DFT results

When Ag₅In₄Sn (space group Cm, No. 8) is calculated with PET-MAD-S 1.6 (machine-learned potential), the average volume per atom is 21.4 Å³/atom.

We ran PBE+D3(BJ) on GaAlAs₂ (space group P3m1, No. 156) and found that its me* is 0.07 mₑ.

When LaIn₃ (space group Pm3̄m, No. 221) is calculated with vdW-DF-cx, the density of electronic states g(E) within roughly 0.2 eV on either side of the Fermi level is 0.527 states/eV per atom and the Fermi-surface average of vF is 5.941 10⁵ m/s.

When C15 CaPd₂ (at 12 GPa) is calculated with DFT-PBE, the density of electronic states g(E) within roughly 0.2 eV on either side of the Fermi level is 0.552 states/eV per atom.

When Sc₃SnGe (space group Pm3̄m, No. 221) is calculated with DFT-PBE, the density of electronic states g(E) within roughly 0.2 eV on either side of the Fermi level is 0.602 states/eV per atom, the shear modulus (VRH average) is 38.47 GPa, the Hill-averaged Young's modulus is 96.25 GPa, the elastic modulus C11 is 178.6 GPa, the elastic modulus C12 is 7.30 GPa and the elastic modulus C44 is 21.00 GPa.

When Cs₂HgCl₄ (space group P2₁, No. 4) is calculated with PBEsol+D3(BJ) (remark: doubtful: it relaxed to a cell whose proportions differ from the given one's by over 8%), the average volume per atom is 31.4 Å³/atom. When Cs2HgCl4 (Pnma) is measured, the volume is 35.14 Å³/atom (diffraction).

When PtNi₃GeSi (space group P3m1, No. 156) is calculated with vdW-DF2, the density of electronic states g(E) within roughly 0.4 eV on either side of the Fermi level is 0.470 states/eV per atom.

When LuSc3O6 (space group R3) is calculated with MACE-MPA-0 (machine-learned potential), the bulk elastic modulus is 164 GPa.

When hexagonal Ni₃N is calculated with DFT-PBEsol, the average volume per atom is 9.5 Å³/atom.

When Ti₂PtNiSi₄ (space group Pm, No. 6) is calculated with PW91, the density of electronic states g(E) within roughly 0.2 eV on either side of the Fermi level is 0.604 states/eV per atom.

We ran GFN1-xTB (tight binding) on pseudobrookite-type MgTi₂O₅ (at 9 GPa) and found that its computed smallest direct gap is 1.772 eV. When MgTi2O5 (pseudobrookite, Cmcm) at ambient pressure is measured, the band gap is 3.4 eV.

We ran AM05 on fluorite ZrO₂ and found that its isotropic Poisson ratio (VRH) is 0.307, its polycrystalline P-wave velocity is 7.956 km/s, its isotropic aggregate VS is 4.199 km/s and its Debye temperature ΘD from the average sound velocity is 631.8 K. In experiments on it, the Poisson's ratio is 0.31 (cubic, 298 K). In experiments on ZrO2 (phase not stated), the longitudinal speed of sound is 7020 m/s (ceramic, sample density 5.70 g/cm3) and the transverse speed of sound is 3.66 km/s (ceramic, sample density 5.70 g/cm3).

We ran PW91 on ZnGeN₂ (space group R3m, No. 160) and found that its ΔHf is -0.21 eV per atom.

When K₂LuAgI₆ (space group Fm3̄m, No. 225) is calculated with DFT-PBEsol, the computed smallest direct gap is 2.170 eV.

When In₄PAs₃ (space group Pmm2, No. 25) (+2.4% biaxial strain in the (001) plane) is calculated with DFT-PBEsol, the computed E_gap is 0.00 eV.

When Mn2Fe3Pt4Ni3 (space group Amm2) (+3% uniaxial strain along [001]) is calculated with DFT-PBE, the density of electronic states g(E) within roughly 0.4 eV on either side of the Fermi level is 1.017 states/eV per atom, the spin polarization around the Fermi energy is -32.11 %, the maximum site-projected spin moment is 3.388 μB, the total energy per atom referenced to zero strain is 6.680 meV/atom and the applied uniaxial stress (σ > 0 for tension) is 5.033 GPa.